DFT results

[rev-vdW-DF2] LiScNiSi [F-43m], +1.2% biaxial strain in the (001) plane: wavenumber of the lowest-lying optical phonon at the Brillouin zone centre (negative if imaginary) = 201.7 cm-1
[r²SCAN] Ba2SnPb3O6 [No. 1]: static ε_r = 16
[HSE06] Ca2CuSi [Amm2]: computed band gap = 0.0 eV
[PBEsol] Sr2PdPtSb2 [Pc]: bulk modulus = 70 GPa
[r2SCAN+rVV10] TiMoS2Se2 [No. 187]: E_form = -1.1 eV/atom
[LDA] RbNaZnS2 [No. 15], applied [010]–[100] shear of +5.4%: strain energy E_s = 3.309 meV per atom, σ_shear = 0.806 GPa
[PBEsol+D3(BJ)] NaRbBi2Te4 [No. 5]: E_form = -0.4 eV/atom
[r²SCAN] HfWCu4 [No. 216]: cell volume per atom = 14 Å^3/atom
[PET-OMAD-S (machine-learned potential)] Zn2AlPN4 [I-4]: c44 = 147.9 GPa, Poisson's ratio ν_H in the Hill approximation = 0.264, longitudinal wave speed c_L in a polycrystal = 8.271 km s⁻¹, polycrystalline transverse sound velocity = 4.680 km s⁻¹, Debye characteristic temperature from elastic data = 710.6 K
[LDA] CdHgTe2 [No. 156] (remark: doubtful: it includes the strain energy of another functional's geometry): E_form = -0.2 eV/atom
[PBEsol] BiVO4 [No. 88], at the lattice parameters of YVO4: wavenumber of the lowest-lying optical phonon at the Brillouin zone centre (negative if imaginary) = 95.62 cm-1
[PET-OMat-S (machine-learned potential)] Na2YSbTe4 [No. 10]: modulus of rigidity (Hill average) = 16.05 GPa, isotropic Young's modulus in the Voigt–Reuss–Hill (VRH) scheme = 40.42 GPa, Poisson's ratio ν_H in the Hill approximation = 0.259, longitudinal wave speed c_L in a polycrystal = 3.165 km s⁻¹, polycrystalline transverse sound velocity = 1.806 km s⁻¹, Debye characteristic temperature from elastic data = 187.5 K
[rev-vdW-DF2] WSSe [No. 160], (0001) plane strained biaxially by +1.5%, remaining dimensions unchanged: computed minimum direct band gap = 1.559 eV; vs expt.: WSSe (alloy, P63/mmc): optical gap 1.77 eV (1 layer, micro-photoluminescence peak)
[WC] PtNi2Ga [P4/mmm]: computed band gap = 0.0 eV
[r²SCAN] In4Al3P4As3 [No. 160]: wavenumber of the lowest-lying optical phonon at the Brillouin zone centre (negative if imaginary) = 32.93 cm-1, κ_l,avg (300 K) = 21.89 W/(m K), lattice thermal conductivity κ_⊥ (normal to c) at 300 K = 26.18 W/(m K), lattice contribution to the c-axis thermal conductivity at 300 K = 13.31 W/(m K), isotopically pure lattice thermal conductivity κ_pure at 300 K, averaged over x, y and z = 21.95 W/(m K)
[PET-MAD-S 1.6 (machine-learned potential)] Al4N3P [No. 215]: wavenumber of the lowest-lying optical phonon at the Brillouin zone centre (negative if imaginary) = 269.1 cm-1, κ_l,avg (300 K) = 90.94 W/(m K), isotopically pure lattice thermal conductivity κ_pure at 300 K, averaged over x, y and z = 90.97 W/(m K)